Calculated properties

Task: estimate the SevenNet-0 (machine-learned potential) result for Cu2InGaO4 (P-3m1).
Answer: bulk elastic modulus 138 GPa

Q: What does PET-OMat-S (machine-learned potential) give for PtMg$_{2}$ (Fm$\bar{3}$m)?
A: The bulk elastic modulus is 74 GPa.

Q: What does SevenNet-0 (machine-learned potential) give for Al$_{3}$As$_{2}$Sb (Cm)?
A: The bulk elastic modulus is 60 GPa.

Q: What does MACE-MPA-0 (machine-learned potential) give for V$_{4}$CN$_{3}$ (Cmmm)?
A: The bulk elastic modulus is 294 GPa.

Q: What does MACE-MPA-0 (machine-learned potential) give for Ga3PSb2 (I-4m2) (on the lattice of Ga3AsSb2)?
A: The bulk elastic modulus is 46 GPa.

Q: What does MACE-MPA-0+D3(BJ) (machine-learned potential) give for K2Hg2PSb (P-6m2)?
A: The bulk elastic modulus is 29 GPa.

Task: estimate the rev-vdW-DF2 result for B$_{2}$NP (P$\bar{6}$m2).
Answer: bulk elastic modulus 93 GPa

Q: What does EAM (force field) give for Fe$_{4}$Co$_{3}$Ni (I4/mmm)?
A: The bulk elastic modulus is 172 GPa.

Q: What does PET-OMAD-S (machine-learned potential) give for CaTl2Sn (P4/mmm)?
A: The bulk elastic modulus is 41 GPa.

Task: estimate the PET-OMAD-S (machine-learned potential) result for NbTi$_{3}$Ge$_{4}$ (Pmmm).
Answer: bulk elastic modulus 125 GPa

Task: estimate the LDA result for In4As3P (P-43m).
Answer: bulk elastic modulus 62 GPa

Experiment gives Co (Fm-3m) a bulk modulus of 182 GPa (300 K).
Q: What does PBE give for face-centered cubic Co?
A: The bulk elastic modulus is 206 GPa.